## Ta2WC3 in C2/m, no. 12, under uniaxial strain of +1.2% in the [010] direction
DFT (PBEsol) results
unit-cell edge length a: 13.56 Å
b-axis length: 3.157 Å
c-axis length: 6.189 Å
mass per unit volume: 14.97 g/cc
mean nearest-neighbour distance: 2.193 Å
shortest Ta–neighbor distance in the first coordination shell: 2.191 Å

## In5Sn in C2/m, no. 12, under biaxial strain of -1.5% in the (010) plane
DFT (PBEsol) results
longest center-to-vertex distance in the In coordination polyhedron: 3.500 Å
εzz (z normal to the (010) plane): 2.257 %

## W2S3Se in P-6m2, no. 187
HSE06@PBE results
theoretical Eg: 1.3 eV

## YSc3GaN5 in Cm, no. 8
DFT (PBE) results
electron band mass: 0.30 mₑ

## SnC7 in P-43m
DFT (PBE) results
frequency of the lowest Γ-point optical mode (negative values denote imaginary frequencies): 303.7 cm^-1
mean high-frequency relative permittivity: 7.527
mean long-wavelength refractive index: 2.744
birefringence n∥ − n⊥ relative to the optic axis: 0.000

## SrZnSeTe in R3m
PET-OMat-S (machine-learned potential) results
enthalpy of formation: -1.0 eV atom⁻¹

## Ti5MoN6 in C2/m, no. 12, under uniaxial strain of -3.6% in the [001] direction, other dimensions fixed
DFT (r2SCAN) results
density of states N(E) averaged over approximately EF ± 0.4 eV: 0.411 states/eV per atom
strain energy Es: 23.22 meV/atom
uniaxial stress (+ tensile, − compressive): -21.95 GPa

## BiSb in P2_1/m, no. 11
DFT (PBE) results
unit-cell edge length a: 4.772 Å
b-axis length: 4.476 Å
c-axis length: 6.538 Å
mass per unit volume: 7.894 g/cc
mean nearest-neighbour distance: 2.994 Å
β (conventional cell): 94.88 deg
lab value: BiSb (R-3m): density 8.392 g/cm³ (284.15 K, specific gravity of Bi-Sb alloy)

## SrGe6N8 in Imm2, no. 44
DFT (PBE) results
remark: doubtful: it includes the strain energy of another functional's geometry
enthalpy of formation: -0.2 eV atom⁻¹

## HfSiC2 in P3m1, no. 156
DFT (PBEsol) results
enthalpy of formation: 0.0 eV atom⁻¹

## orthorhombic SiS2 in Ibam, -0.75% uniaxial strain along [010]
PBE+D3(BJ) results
unit-cell edge length a: 5.422 Å
b-axis length: 9.474 Å
c-axis length: 5.522 Å
mass per unit volume: 2.159 g/cc
mean nearest-neighbour distance: 2.140 Å
shortest Si–neighbor distance in the first coordination shell: 2.140 Å
lab value: SiS2 (Ibam): a = 5.564 Å (structure determination, on the paper's own axes); unstrained SiS2 (orthorhombic, Ibam): density 2.02 g/cm³

## ZrFe4Al8 in I4/mmm, no. 139, FM
DFT (PBEsol) results
mean atomic volume: 14 Å³/atom

## CuAu-I ordered InGaAs2
DFT-LDA results
remark: doubtful
GH: 32.01 GPa
modulus of elasticity (Hill average): 82.54 GPa
stiffness matrix element C11: 108.7 GPa
stiffness matrix element C12: 36.63 GPa
stiffness matrix element C13: 49.80 GPa
stiffness matrix element C33: 98.45 GPa

## Y2InN3 in P-3m1
DFT (PBE) results
electron band mass: 0.42 mₑ

## CoAl in R-3m, R-3m order
MACE-MPA-0 (machine-learned potential) results
mean atomic volume: 12 Å³/atom

## PbTiBr6 in P312, no. 149
SevenNet-l3i5+D3(BJ) (machine-learned potential) results
GH: 3.74 GPa
modulus of elasticity (Hill average): 10.19 GPa
stiffness matrix element C11: 20.99 GPa
stiffness matrix element C12: 12.81 GPa
stiffness matrix element C13: 5.52 GPa
stiffness matrix element C33: 21.67 GPa

## Sb2Ti2O7 in Fd-3m, no. 227
RPBE results
remark: doubtful: it includes the strain energy of another functional's geometry
enthalpy of formation: -1.9 eV atom⁻¹

## Mg2TiB6 in Cmmm, no. 65
DFT (PBEsol) results
mean atomic volume: 9 Å³/atom

## orthorhombic tridymite (SiO2) in C222_1, no. 20, +2% biaxial strain parallel to (001), zero out-of-plane strain
HSE06@PBE results
theoretical Eg: 7.2 eV
lab value: unstrained SiO2 (hexagonal, P3121): band gap 8.9 eV (direct)

## GeSe in P6_3mc, no. 186
PET-OMat-S (machine-learned potential) results
remark: doubtful: it includes the strain energy of another functional's geometry
enthalpy of formation: -0.1 eV atom⁻¹
lab value: GeSe (Pnma): formation enthalpy -50.3 kJ/mol, or -0.26066 eV/atom (298.15 K)

## In2AlN2As in P3m1, no. 156
DFT (r2SCAN) results
remark: doubtful: the cell is unstable against strain in DFT
stiffness matrix element C11: 146.3 GPa
stiffness matrix element C12: 79.64 GPa
stiffness matrix element C13: 5.69 GPa
stiffness matrix element C33: 21.76 GPa
stiffness matrix element C44: -30.53 GPa

## NaCl-type SnSe
DFT (PBEsol) results
remark: without LO-TO splitting
highest-frequency Γ mode without LO–TO splitting: 34 cm^-1

## YNi2B2C in I4/mmm, no. 139
DFT (r2SCAN) results
density of states N(E) averaged over approximately EF ± 0.2 eV: 0.492 states/eV per atom

## B27 TiSi, under biaxial strain of +2% in the (100) plane
DFT (PBEsol) results
theoretical Eg: 0.0 eV
lab value: unstrained TiSi (Pnma): band gap 0 eV (metallic, no gap)

## In2GaAlSe6 in R3, no. 146
PBE+D3(BJ) results
enthalpy of formation: -0.6 eV atom⁻¹

## LiF2, two-dimensional structure, at the lattice parameters of AgF2
PBE+U results
density of states N(E) averaged over approximately EF ± 0.4 eV: 0.216 states/eV per atom

## GaAlPSb in I2_12_12_1, no. 24, sheared by +5.4% between the [100] and [001] axes
SevenNet-0+D3(BJ) (machine-learned potential) results
strain energy Es: 5.520 meV/atom
shear stress: 1.350 GPa

## Ga3Al3P2As4 in P3m1, no. 156, sheared by +1.12% between the [1-100] and [0001] axes
PET-OMat-S (machine-learned potential) results
strain energy Es: 0.275 meV/atom
shear stress: 0.369 GPa

## CdZnSeTe in P3m1, no. 156, under uniaxial strain of +1.6% in the [11-20] direction, other dimensions fixed
DFT (PBEsol) results
frequency of the lowest Γ-point optical mode (negative values denote imaginary frequencies): 39.26 cm^-1

## In4PN3 in P-43m
DFT (PBE) results
mass per unit volume: 6.007 g/cc
mean nearest-neighbour distance: 2.263 Å
unit-cell edge length a: 5.279 Å
average In-site bond length (4 nearest neighbors): 2.290 Å

## CuBiTeCl2 in Cmcm
rev-vdW-DF2 results
mean atomic volume: 26 Å³/atom

## TiSnS2Se2 in P3m1, no. 156
PBE+D3(BJ) results
enthalpy of formation: -0.8 eV atom⁻¹